At the HSEsol level, a 2D form of ordered Sn0.5Ge0.5S0.5Se0.5 shows a computed Eg (direct) of 1.646 eV. At the PBE+D3(BJ) level, Cu2InAlS4 [I-4] (-2% biaxial strain in the (001) plane) shows a computed Eg (direct) of 1.051 eV. According to DFT (PBE), aluminium dichloride [Pnna, No. 52] has a computed Eg (direct) of 3.478 eV. At the GFN1-xTB (tight binding) level, rutile titanium(IV) oxide [P4_2/mnm, No. 136] (+2.4% (001) biaxial strain, out-of-plane dimension fixed) shows a computed Eg (direct) of 1.527 eV. Measurements on unstrained TiO2 (rutile, P42/mnm) find a smallest direct gap of 3.2 eV. At the PBE+D3(BJ) level, ordered W0.5Mo0.5Se2 [P-3m1, No. 164] (biaxial ε∥ = +1.5%, (0001) plane) shows a computed Eg (direct) of 1.169 eV. Experiment gives unstrained W0.5Mo0.5Se2 (alloy, P63/mmc) a smallest direct gap of 1.56 eV (optical absorption at room temperature). At the GLLB-SC level, ordered Ge0.5Si0.5O2 [Pmn2_1, No. 31] shows a computed Eg (direct) of 5.471 eV. At the HSE06 hybrid DFT level, a 2D form of ScSb3Te6 shows a computed Eg (direct) of 1.508 eV. According to rev-vdW-DF2, CdSnO2 [P4mm] (at 2 GPa) has a computed Eg (direct) of 1.077 eV. According to GLLB-SC, a 2D form of ordered InCl0.5Br0.5 has a computed Eg (direct) of 4.207 eV. According to DFT (PBEsol), ordered Cd0.2Zn0.8Se [I-4m2, No. 119] (applied [110]–[001] shear of +1.5%) has a computed Eg (direct) of 0.976 eV. In the lab, Cd0.2Zn0.8Se (alloy, zincblende, F-43m) shows a band gap of 2.37 eV (film, 300 K, spectroscopic ellipsometry). According to DFT (PBEsol), ordered Ge0.125Si0.875 [Cm, No. 8] has a computed Eg (direct) of 0.822 eV. According to PBE+D3, elemental selenium [P3_121, No. 152] has a computed Eg (direct) of 0.705 eV. As measured, Se (P3121) has a smallest direct gap of 1.95 eV (at an unstated temperature). At the HSE06@PBE level, plumbic bromide [P-43m, No. 215] (same cell size and shape as SnBr4) shows a computed Eg (direct) of 1.522 eV. According to HSE06 hybrid DFT, Sc3AlN4 [Pm] has a computed Eg (direct) of 2.833 eV. At the B3LYP+D3(BJ) level, ScGaO3 [R32, No. 155] (biaxial ε∥ = +2.4%, (0001) plane) shows a computed Eg (direct) of 5.208 eV. According to PBE0, cubic perovskite strontium titanium oxide (biaxial ε∥ = +2%, (110) plane) has a computed Eg (direct) of 4.143 eV. Experimentally, unstrained SrTiO3 (cubic perovskite, Pm-3m) has a smallest direct gap of 3.77 eV (single crystal, 300 K, spectroscopic ellipsometry).